First-principles data

[rev-vdW-DF2] Th3P4-type La3S4: compression modulus = 82 GPa [experiment: bulk modulus = 74 GPa]
[AM05] rock-salt rubidium iodide in Fm-3m (remark: without LO-TO splitting): maximum zone-center phonon frequency (no LO-TO splitting) = 63 cm^-1 [experiment: RbI (Fm-3m): highest zone-centre phonon = 76 cm⁻¹ (film, far-infrared transmission)]
[HSE06+D3] NaCl-type lanthanum monophosphide: theoretical electronic band gap = 0.00 eV
[PBE+U] orthorhombic CuFe2S3: cell volume per atom = 20.1 Å³/atom [experiment: volume = 18.65 Å³/atom (diffraction)]
[B3LYP] alpha-Zn3P2 in P42/nmc, on the r2SCAN structure: theoretical smallest direct gap = 1.42 eV [experiment: band gap = 1.5 eV (tetragonal, direct)]
[HSEsol] B2 MgAg in Pm-3m: formation energy per atom = -0.24 eV atom⁻¹ [experiment: formation enthalpy = -36.9 kJ/mol, or -0.191 eV per atom (at 273 K, by solution calorimetry)]
[r²SCAN] fcc iridium: net spin moment = 0.00 μB/atom
[DD-RSH-CAM with spin-orbit coupling] potassium metatantalate in Pm-3m, r2SCAN-optimized structure: theoretical electronic band gap = 4.44 eV [experiment: band gap = 3.5 eV (perovskite, approximate)]
[LAK] A15 Cr3Ir (remark: in its own antiferromagnetic order): net spin moment = 0.00 μB/atom
[HSEsol] akimotoite (magnesium metasilicate): unit-cell parameter a = 4.700 Å, lattice parameter c = 13.474 Å [experiment: a = 4.736, c = 13.55 Å (akimotoite (ilmenite type), 298 K)]
[SCAN] ZnSO4·7H2O in P2_12_12_1: formation energy per atom = -1.19 eV atom⁻¹ [experiment: formation enthalpy = -735.6 kcal/mol for ZnSO4(H2O)7 (goslarite, 298 K)]
[HSE06] γ-copper monobromide: zone-center TO phonon frequency = 126 cm^-1 [experiment: zone-centre TO phonon = 125 cm⁻¹ (zincblende)]